{"compound": "Ni2Fe3MnGe2", "space_group": "Fmmm, No. 69", "method": "DFT-r2SCAN", "density of states within about 0.2 eV of the Fermi level [states/eV per atom]": 0.673, "spin polarisation near the Fermi level [%]": -24.76, "largest spin moment on one atom [μB]": 3.238}
{"compound": "PbMg6O8", "space_group": "Fm-3m, No. 225", "method": "DFT-r2SCAN", "static dielectric constant": 11.1}
{"compound": "CuAgHgSnS4", "space_group": "I-4", "method": "DFT-r2SCAN", "remark": "doubtful: the gap is so narrow that the bands may be crossed or inverted", "calculated band gap [eV]": 0.02}
{"compound": "aluminum vanadate (AlVO4)", "space_group": "P2/c, No. 13", "method": "r²SCAN+D3(BJ)-ATM", "remark": "doubtful: it includes the strain energy of another functional's geometry", "formation energy [eV per atom]": -2.82}
{"compound": "LiNa2BiBr6", "space_group": "R3", "method": "DFT-PBEsol", "electron effective mass [electron masses]": 0.94}
{"compound": "Ga2BP3", "space_group": "Cmc2_1, No. 36", "system": "+0.75% uniaxial strain parallel to [010]", "method": "LC-ωPBE", "calculated band gap [eV]": 6.14}
{"compound": "WVSe2Te2", "space_group": "P3m1, No. 156", "method": "rVV10", "volume [Å³ per atom]": 23.8}
{"compound": "LaMnSi", "space_group": "P4/nmm", "method": "r²SCAN+D3(BJ)", "magnetic moment [μB per atom]": 0.65, "measured": "saturation moment per atom = 0.08 μB (PbFCl type)"}
{"compound": "BaSi2", "space_group": "P4332", "system": "+1% uniaxial strain along [001]", "method": "DFT-PBEsol", "volume [Å³ per atom]": 24.7, "measured": "unstrained BaSi2 (P-3m1): volume = 25.20 Å³/atom (diffraction)"}
{"compound": "AlGaPSb", "space_group": "P-4m2, No. 115", "system": "at 4.5 GPa", "method": "DFT-PBEsol", "remark": "without LO-TO splitting", "highest zone-center phonon [cm⁻¹]": 421}
{"compound": "Mg5SSe4", "space_group": "Immm, No. 71", "method": "PBEsol+D3(BJ)", "calculated smallest direct gap [eV]": 1.869}
{"compound": "fluorite-type LaH2", "space_group": "Fm-3m", "system": "+3% biaxial strain in the (110) plane", "method": "DFT-PBEsol", "electron-phonon coupling constant λ": 0.204, "electrons' mean free path at 300 K [nm]": 9.873}
{"compound": "InAgTi2Zr4", "space_group": "Pm, No. 6", "method": "DFT-r2SCAN", "mean distance from Zr to its 14 nearest neighbours [Å]": 3.178, "mean distance from Ti to its 14 nearest neighbours [Å]": 3.167}
{"compound": "SiC2N4", "space_group": "Pn-3m, No. 224", "system": "at 2 GPa", "method": "DFT-HSE06", "calculated smallest direct gap [eV]": 5.571}
{"compound": "AuVZr", "space_group": "P4/nmm, No. 129", "system": "at 2.5 GPa", "method": "DFT-PBEsol", "volume [Å³ per atom]": 17.0}
{"compound": "B2 zirconium cobalt", "method": "DFT-HSE06", "remark": "not the ground state", "volume [Å³ per atom]": 17.0, "measured": "volume = 16.29 Å³/atom (diffraction)"}
{"compound": "AlInBP3", "space_group": "P3m1, No. 156", "method": "DFT-PBEsol", "shear modulus (Hill average) [GPa]": 43.91, "Young's modulus (Hill average) [GPa]": 112.8, "elastic constant C11 [GPa]": 133.6, "elastic constant C12 [GPa]": 51.96, "elastic constant C13 [GPa]": 52.48, "elastic constant C33 [GPa]": 223.9}
{"compound": "Re3Si4", "space_group": "I4/mmm, No. 139", "system": "at 4 GPa", "method": "DFT-PBEsol", "remark": "without LO-TO splitting", "highest zone-center phonon [cm⁻¹]": 443}
{"compound": "Al3Mn", "space_group": "Pm-3m, No. 221", "system": "at 12 GPa", "method": "MACE-MPA-0 (machine-learned potential)", "volume [Å³ per atom]": 13.2}
{"compound": "In2Co3B2", "space_group": "Cmmm, No. 65", "method": "DFT-r2SCAN", "remark": "without LO-TO splitting", "highest zone-center phonon [cm⁻¹]": 823}
{"compound": "θ-Ni2Si", "space_group": "P63/mmc", "method": "PET-OMat-S (machine-learned potential)", "lowest optical phonon at the zone centre (negative if imaginary) [cm⁻¹]": 107.8}
{"compound": "Ga2NSb", "space_group": "Pmc21", "system": "at 6 GPa", "method": "DFT-PBEsol", "volume [Å³ per atom]": 17.4}
{"compound": "PdNi2Al", "space_group": "P4/mmm", "system": "-0.5% uniaxial strain along [001]", "method": "DFT (LDA)", "magnetic moment [μB per atom]": 0.11}
{"compound": "Zr3S3Se2Te", "space_group": "Cm, No. 8", "system": "under biaxial strain of -1.5% in the (001) plane", "method": "vdW-DF-cx", "density of states within about 0.2 eV of the Fermi level [states/eV per atom]": 0.150}